Simulation summary

Al₂GaLaPd (Imm2), (100) face, 8.6 Å slab; HSE12s+SOC; workfunction 3.86 eV
Ir₃Rh (P6₃/mmc), (0001) face, 11.0 Å slab; r2SCAN+rVV10; workfunction 5.65 eV
CdLaPd (P-62m), (10-10) face, 19.8 Å slab; r²SCAN; workfunction 2.92 eV
FeRh4Si2 (R-3m), (0001) surface, 13.3 Å film; r²SCAN; workfunction 4.32 eV
Ga₂PdPtZr₂ (P-6m2), (11-20) face, 6.7 Å slab; optPBE-vdW; workfunction 4.65 eV
Au5Ag6Ga, (001) film, about 12 Å thick ({110} on the underlying tetragonal axes), with In for the outermost Ag; HSE (remark: doubtful); workfunction 4.18 eV
Si₆VW₂ (Immm), (010) face, 11.7 Å slab; GGA-PBEsol; workfunction 4.43 eV
Co₃Pt₅ (P4/mmm), (110) face, 5.7 Å slab; BEEF-vdW; workfunction 5.42 eV
As₄MoV (Cm), (010) face, 8.2 Å slab; BEEF-vdW; workfunction 4.82 eV
GaPtSc (Pnma), (010) face, 8.7 Å slab; DFT-LDA; workfunction 4.31 eV
rocksalt CTa, (001) face, 4.4 Å slab; r²SCAN; workfunction 3.12 eV [measured: work function = 4.3 eV ((001) face, experiment quoted from Aizawa)]
CrRh₃ (P-6m2), (11-20) face, 6.6 Å slab; GGA-PBEsol; workfunction 4.43 eV
SrAu5Ga (I-4m2), (100) surface, 10.7 Å film; HSE; workfunction 4.55 eV
Al₃Co₂ (R-3m), (10-11) face, 4.7 Å slab; r2SCAN+rVV10; workfunction 4.17 eV
Al₂Ru (Fddd), (001) face, 6.6 Å slab; r²SCAN; workfunction 4.46 eV
In₂Mg (P-62m), (10-10) face, 14.5 Å slab; DFT-LDA; workfunction 3.68 eV
MnIr5, (010) film, about 11 Å thick, with Co for the outermost Ir; vdW-DF-cx; workfunction 3.97 eV
BiNiSn, thin film exposing the (11-20) face, thickness ≈ 8 Å, indices referred to the ordered cell, Sb substituted for the outermost Sn; HISS; workfunction 4.46 eV
Fe₂Ir₃Zn (P4/mmm), (110) face, 7.6 Å slab; HSE (remark: doubtful); workfunction 4.83 eV
Hf₃N₄Sc₂ (P-3m1), (10-10) face, 11.0 Å slab; r2SCAN+SOC; workfunction 3.77 eV
CaNi₄Sb₂ (I4/mcm), (101) face, 13.5 Å slab; HSE; workfunction 3.93 eV
Hf3RhPd2Al3, (10-10) film, about 12 Å thick (on the ordered crystal's own axes), with Li for the outermost Pd; r²SCAN; workfunction 3.61 eV
La₅SnTe₄ (I4/m), (100) face, 10.2 Å slab; DFT-LDA; workfunction 3.22 eV
HfNTi (C2/m), (001) face, 4.8 Å slab; HSE; workfunction 3.89 eV